MgRhPtIn in F-43m
functional: r2SCAN meta-GGA
calculated band gap: 0.00 eV

inverse spinel dizinc stannate in P4122
functional: HSE06 hybrid DFT
calculated band gap: 3.26 eV

LiAg2AsBr6 in R3
functional: HSE06 hybrid DFT
calculated band gap: 3.02 eV

C11H16N4O2S in P-1
functional: HSE06 hybrid DFT
calculated band gap: 4.12 eV

La2ZnCoO6 in R-3
functional: HSE06 hybrid DFT
calculated band gap: 2.48 eV

Nb5Ru6Sn in Immm
functional: r2SCAN meta-GGA
calculated band gap: 0.00 eV

Mn2NiRhN in P4/mmm
functional: r2SCAN meta-GGA
calculated band gap: 0.00 eV

Cs2SF6 in P-3m1
functional: HSE06 hybrid DFT
calculated band gap: 4.96 eV

SrIn2NpBr8 in P2/m
functional: HSE06 hybrid DFT
calculated band gap: 1.32 eV

La4Cu6MgS10 in P-1
functional: HSE06 hybrid DFT
calculated band gap: 2.51 eV

CsNH2 in P1
functional: HSE06 hybrid DFT
calculated band gap: 3.11 eV

Rb2K2F5 in Cmce
functional: HSE06 hybrid DFT
calculated band gap: 0.06 eV

Tl2Cu2PuSe4 in C2/m
functional: HSE06 hybrid DFT
calculated band gap: 0.36 eV

TlCoUS3 in Cmcm
functional: HSE06 hybrid DFT
calculated band gap: 1.76 eV

SrCl6F2 in P-1
functional: HSE06 hybrid DFT
calculated band gap: 3.03 eV

RbNa2LaBr6 in R3
functional: HSE06 hybrid DFT
calculated band gap: 5.73 eV

La2RhIr4B4 in Fmmm
functional: r2SCAN meta-GGA
calculated band gap: 0.00 eV

Ni2RuInB in P4/mmm
functional: r2SCAN meta-GGA
calculated band gap: 0.00 eV

NaCu2UCl8 in P-1
functional: HSE06 hybrid DFT
calculated band gap: 1.02 eV

FrRbVSe3 in C2/m
functional: HSE06 hybrid DFT
calculated band gap: 2.27 eV

ordered In0.5Al0.5F2 in P4/mmm
functional: HSE06 hybrid DFT
calculated band gap: 3.92 eV

aluminium orthovanadate (AlVO4) in P2/c
functional: HSE06 hybrid DFT
calculated band gap: 2.80 eV

TlMoCl5 in P-1
functional: HSE06 hybrid DFT
calculated band gap: 1.15 eV

Cs2FeCl4 in I4/mmm
functional: HSE06 hybrid DFT
calculated band gap: 4.02 eV

Ba2InSbS5 in Cmc21
functional: HSE06 hybrid DFT
calculated band gap: 1.93 eV

anticotunnite dicesium selenide
functional: r²SCAN+rVV10
calculated band gap: 2.51 eV

RbUH2Br8 in P-1
functional: HSE06 hybrid DFT
calculated band gap: 2.81 eV

Ag2CoPdF6 in P-1
functional: HSE06 hybrid DFT
calculated band gap: 2.86 eV

Dy2CuGe4O12 in P-1
functional: HSE06 hybrid DFT
remark: 4f levels left out
calculated band gap: 4.29 eV

Sr2InTaO6 in C2/m
functional: HSE06 hybrid DFT
calculated band gap: 5.75 eV
observed: Sr2InTaO6 (P21/c): band gap = 3.84 eV (powder, diffuse reflectance)

Sc3Fe2RhGe3 in Amm2
functional: r2SCAN meta-GGA
calculated band gap: 0.00 eV

CoFe2PaO6 in Pc
functional: r²SCAN+U
calculated band gap: 1.34 eV